## tetragonal GaHfRh<sub>6</sub> in P4/mmm
DFT (PBEsol) results
formation energy: -0.51 eV per atom

## monoclinic In<sub>3</sub>S<sub>6</sub>Sc<sub>2</sub>Y in C2/m
r2SCAN meta-GGA results
formation energy: -1.56 eV per atom

## cubic Ag<sub>2</sub>In in Fd-3m
MS-PBEl results
formation energy: 0.02 eV per atom

## tetragonal GaHfMoZr in P4mm
r2SCAN meta-GGA results
volume: 18.5 Å³ per atom

## hexagonal Cd<sub>2</sub>MnSe<sub>3</sub> in P6<sub>3</sub>mc
HSE06 hybrid DFT results
remark: not the ground state
hole mass (harmonic mean over directions): 0.334 m_e
largest spin moment on one atom: 4.601 μB

## rhombohedral GaO<sub>4</sub>ScZn in R3m, +0.75% equibiaxial strain in (0001)
rVV10 results
volume: 11.9 Å³ per atom

## tetragonal ordered AlP<sub>0.8</sub>As<sub>0.2</sub> in I-4m2
PET-OMAD-S+D3(BJ) (machine-learned potential) results
volume: 20.4 Å³ per atom

## Sc7GaN8 in P4/mmm
r2SCAN meta-GGA results
formation energy: -1.92 eV per atom

## rhombohedral ordered Mg<sub>0.2</sub>Cd<sub>0.4</sub>Hg<sub>0.4</sub>Te in R3m, +1% equibiaxial strain in (0001)
DFT (PBEsol) results
remark: doubtful: the gap is so narrow that the bands may be crossed or inverted
computed smallest direct gap: 0.041 eV

## tetragonal Hf<sub>3</sub>Si<sub>2</sub> in P4/mbm, (001)-plane biaxial strain: +1%, cell clamped out of plane
revTPSS results
density of states within about 0.2 eV of the Fermi level: 0.720 states/eV per atom

## monoclinic AlLaTe<sub>2</sub> in Pm, uniaxial strain ε = -2.4% along [001]
HSE06 hybrid DFT results
remark: without LO-TO splitting
highest zone-center phonon frequency: 295 cm⁻¹

## rhombohedral Al<sub>2</sub>CaO<sub>6</sub>Ti in R-3
HSE06 hybrid DFT results
mean electron effective mass: 2.39 electron masses

## tetragonal GeMoY in P4/nmm
r2SCAN meta-GGA results
remark: doubtful
density of states within about 0.2 eV of the Fermi level: 0.581 states/eV per atom

## hexagonal CaO in P6<sub>3</sub>/mmc
DFT (PBEsol) results
volume: 16.2 Å³ per atom
measured: CaO (Fm-3m): volume = 13.92 Å³/atom (298 K, diffraction)

## cubic ordered Mg<sub>0.25</sub>Cd<sub>0.75</sub>O in P-43m, uniaxial strain ε = -0.75% along [110]
MACE-MPA-0+D3(BJ) (machine-learned potential) results
remark: without LO-TO splitting
highest zone-center phonon frequency: 498 cm⁻¹

## NaTlCdS2 in C2/m
DFT (PBEsol) results
remark: doubtful
static dielectric constant: 16.1

## CdAgBi in P63mc
HSE06 hybrid DFT results
volume: 25.7 Å³ per atom

## stannite Cu2CdSnS4 in I-42m
PBEsol+D3(BJ) results
volume: 20.2 Å³ per atom

## Zr5Zn in P-62m, +0.75% shear strain between [1-100] and [11-20]
HSE06 hybrid DFT results
lowest optical phonon at the zone centre (negative if imaginary): 65.37 cm⁻¹

## La2CuSbS5 in Ima2
DFT (PBEsol) results
computed band gap: 1.35 eV
measured: band gap = 2.06 eV

## black P in Cmce, uniaxially strained by -2.25% along [100], zero transverse strain
HSE06+D3(BJ) results
remark: without LO-TO splitting
highest zone-center phonon frequency: 512 cm⁻¹
measured: unstrained P (orthorhombic A17 black phosphorus, Cmce): highest zone-centre phonon = 467 cm⁻¹ (Raman)

## tetragonal In<sub>2</sub>Se<sub>4</sub>Zn in P-42m
r2SCAN meta-GGA results
hole mass (harmonic mean over directions): 0.342 m_e

## monoclinic ordered PbS<sub>0.25</sub>Se<sub>0.5</sub>Te<sub>0.25</sub> in P2/m
DFT (PBEsol) results
formation energy: -0.48 eV per atom

## tetragonal GeO<sub>8</sub>Ti<sub>3</sub> in P-4m2
DFT (PBEsol) results
volume: 23.4 Å³ per atom

## PbBi2ZrO6 in R3
MACE-MPA-0 (machine-learned potential) results
lowest optical phonon at the zone centre (negative if imaginary): 63.01 cm⁻¹

## hexagonal AuLuO<sub>2</sub> in P6<sub>3</sub>/mmc
N12 results
remark: without LO-TO splitting
highest zone-center phonon frequency: 684 cm⁻¹

## orthorhombic B<sub>4</sub>Nb in Immm
AM05 results
density of states within about 0.2 eV of the Fermi level: 0.280 states/eV per atom

## InB3P2Sb2 in C2
SOGGA11 results
formation energy: 0.21 eV per atom

## Cd5SnS5Te in P3m1, on the lattice of Pb5SnS5Te
DFT (PBEsol) results
mean distance to the nearest neighbour: 2.553 Å
mean distance from the Cd site to its first shell of neighbours: 2.980 Å

## trigonal GaInN<sub>3</sub>Sc in P3m1, under 6 GPa pressure
DFT-LDA results
computed band gap: 1.46 eV

## orthorhombic CdO<sub>4</sub>Sn<sub>3</sub> in Amm2, -1% equibiaxial strain in (001)
vdW-DF2 results
energy relative to the unstrained cell: 1.414 meV/atom
mean in-plane stress, positive in tension: -1.091 GPa

## tetragonal AuInSb<sub>2</sub> in P-4m2
HSE06 hybrid DFT results
density of states within about 0.2 eV of the Fermi level: 0.395 states/eV per atom
elastic constant C11: 91.98 GPa
elastic constant C12: 33.42 GPa
elastic constant C13: 43.10 GPa
elastic constant C33: 51.93 GPa
elastic constant C44: -2.59 GPa